PET-OMAD-S (machine-learned potential) predicts that Pt₃SeS₃Te₂ in P3m1, No. 156 (P3m1 order with 17% unlike pairs) (remark: doubtful: it includes the strain energy of another functional's geometry) has an enthalpy of formation of -0.35 eV/atom.
r2SCAN gives KAuS₂ in Cmcm, No. 63 an average volume per atom of 31.6 Å³/atom.
r2SCAN predicts that Sr₂UCu₂S₅ in C2/m, No. 12 has a magnetization M of 0.20 Bohr magnetons per atom.
r2SCAN gives Y₅Ti₃N₈ in R3̄m, No. 166 (+0.8% uniaxial strain along [1-100]) a strain averaged over the two transverse directions of -0.165 %.
HSE06 gives SiO2 in Cc a shortest O–neighbor distance in the first coordination shell of 1.602 Å and a longest O–neighbour distance in the first coordination sphere of 1.609 Å.
Measurements on unstrained Fe2CoGe (F-43m) find a saturation moment per atom of 1.25 μB (polycrystal, 5 K, SQUID magnetometry at 5 T). PBEsol gives Fe₂CoGe in F4̄3m, No. 216 (+2% biaxial strain in the (110) plane, other dimensions held) a magnetization M of 1.27 Bohr magnetons per atom.
EAM (force field) gives Ti₃MoCo₄ in R3̄m, No. 166 an average volume per atom of 14.0 Å³/atom.
PBEsol gives molybdenum (Mo) (-2.25% biaxial strain in the (111) plane, other dimensions held) an electronic density of states near the Fermi level (within about 0.2 eV) of 0.603 states/eV per atom, a mean Fermi speed of 8.377 10⁵ m/s, a total energy per atom referenced to zero strain of 33.67 meV/atom and a mean in-plane stress (negative in compression) of -15.72 GPa.